Calculated properties

NiTi (Pnma, no. 62) by OFR2 (remark: doubtful: it includes the strain energy of another functional's geometry) → energy of formation -0.42 eV per atom [measured: NiTi (Pm-3m): formation enthalpy -62.19 kJ/mol (solution calorimetry in liquid Al)]
MnPt2Cu6 (C2/m, no. 12) by r2SCAN+rVV10 (remark: not the ground state; doubtful: it includes the strain energy of another functional's geometry) → energy of formation -0.19 eV per atom
Ti6C3O2 (C2/m) by PBEsol → energy of formation -1.64 eV per atom
Nb4VIr5 (P4/mmm, no. 123) by HSE06 (remark: doubtful: it includes the strain energy of another functional's geometry) → energy of formation -0.64 eV per atom